First-principles data

Compound, Symmetry, Case, Functional, Remark, Atomic volume [Å³ per atom], lab value
Sr2TiSnO6, P4/mmm, -, MACE-MPA-0 (machine-learned potential), -, 13.0, -
ordered Hf0.5Zr0.5N, P-6m2, +3% biaxial strain in the (0001) plane, PET-MAD-S 1.6 (machine-learned potential), -, 12.3, -
Be3MnAu3Li, R3, -, DFT-PBEsol, -, 12.8, -
ordered Sn0.25Si0.75, P3m1, -, GFN1-xTB (tight binding), -, 24.1, -
L10 AlMn, -, -, PET-OMat-S (machine-learned potential), -, 13.3, -
VNbCN, P3m1, -1.5% biaxial strain in the (0001) plane, SCAN, -, 9.6, -
Be12Ta, I4/mmm, -, DFT-PBE, -, 8.6, -
HfWZr2Si4, Pm, -, PET-OMat-S (machine-learned potential), -, 16.6, -
tetragonal WSi2, -, -1.5% biaxial strain in the (100) plane, MACE-MPA-0 (machine-learned potential), -, 13.3, unstrained WSi2 (I4/mmm): volume 13.48 Å³/atom (diffraction)
Cd2SbVAs4, Pmm2, -, revTPSS, -, 26.8, -
InAl2PAs2, Cm, -, DFT-PBEsol, -, 23.6, -
A15 Mo3Os, Pm-3n, -, PET-OMAD-S (machine-learned potential), -, 15.1, volume 15.33 Å³/atom (diffraction)
Fe2PtNi, Cmmm, -2% uniaxial strain along [001], DFT-PBE, -, 12.6, -
Fe2CoPt, P4mm, -, DFT-PBEsol, -, 12.2, -
LiAgF2, R-3m, -, SevenNet-0+D3(BJ) (machine-learned potential), -, 12.1, -
Ba2FeMoO6, P4/mmm, P4/mmm order with 67% unlike pairs, SevenNet-0 (machine-learned potential), -, 13.8, Ba2FeMoO6 (Fm-3m): volume 13.13 Å³/atom (diffraction)
RhCuAl4, I422, -1% uniaxial strain along [001], DFT-PBEsol, "doubtful: the run may have ended in a false, metastable or unconverged electronic or spin state", 14.9, -
Rh, -, -, DFT-PBEsol, -, 13.4, volume 13.75 Å³/atom (diffraction)
PdIn, Pm-3m, at 2.5 GPa, DFT-PBEsol, -, 16.9, -
ordered AlP0.5As0.5, R3m, +4.5% biaxial strain in the (0001) plane, DFT-PBEsol, -, 23.1, -
MnTe, R-3m, -, MS2, -, 23.5, MnTe (P63/mmc): volume 26.62 Å³/atom (diffraction)
TlHF2, P4/mmm, -, PET-MAD-S 1.6 (machine-learned potential), -, 17.7, -
PrMnCo, Ima2, -1.2% biaxial strain in the (001) plane, MACE-MPA-0 (machine-learned potential), doubtful: it relaxed to a cell whose proportions differ from the given one's by over 8%, 17.6, -
ordered Ge0.8Si0.2, C2/m, -, Tersoff (force field), -, 22.1, -
Pb3SSe2, C2/m, +3.6% biaxial strain in the (001) plane, DFT-r2SCAN, -, 29.4, -
CdZnO2, R3m, -, DFT (LDA), -, 13.4, -
SnNF, F-43m, -, PET-MAD-S 1.6 (machine-learned potential), -, 11.8, -
Cd4S3Te, P3m1, -1.2% biaxial strain in the (0001) plane, vdW-DF-C09, -, 26.9, -
cubic NbN, -, at 9 GPa, AM05, -, 10.3, NbN (Fm-3m) at ambient pressure: volume 10.50 Å³/atom (diffraction)
Pb2FeNbO6, P4/mmm, -1.5% biaxial strain in the (100) plane, PET-OMat-S (machine-learned potential), -, 13.1, -
SiO2, C2, -2% biaxial strain in the (001) plane, PET-OMAD-S (machine-learned potential), -, 16.8, unstrained SiO2 (P3221): volume 12.56 Å³/atom (diffraction)
Pb2TiSnO6, P4/mmm, at 4 GPa, MACE-MPA-0+D3(BJ) (machine-learned potential), -, 12.7, -